Simulation summary

Q: What does PBE+U give for Sr3Ti4Cr2O15 (C2, #5)?
A: The volume is 13 Å³/atom.

Task: estimate the PBEsol result for LiSc (Pm-3m, #221).
Answer: volume 21 Å³/atom

Task: estimate the non-SCC DFTB (tight binding) result for SiC (P63/mmc).
Answer: volume 12 Å³/atom
As measured, SiC (51-layer polytype, R3m) has a volume of 10.34 Å³/atom (diffraction).

Q: What does PBEsol give for LiScAs2O7 (C2) (-1.2% uniaxial strain along [100])?
A: The volume is 12 Å³/atom.

Task: estimate the PET-OMat-S (machine-learned potential) result for LiInAuSn (F-43m, #216).
Answer: volume 21 Å³/atom

Task: estimate the PBE+D3(BJ) result for GaB5N4P2 (Amm2, #38).
Answer: volume 12 Å³/atom

Task: estimate the PBEsol result for BiRuO3 (R3c, #161).
Answer: volume 12 Å³/atom

Q: What does PET-OMat-S (machine-learned potential) give for KLaPt2Sb2 (Pmm2, #25) ((001)-plane biaxial strain: -1%)?
A: The volume is 27 Å³/atom.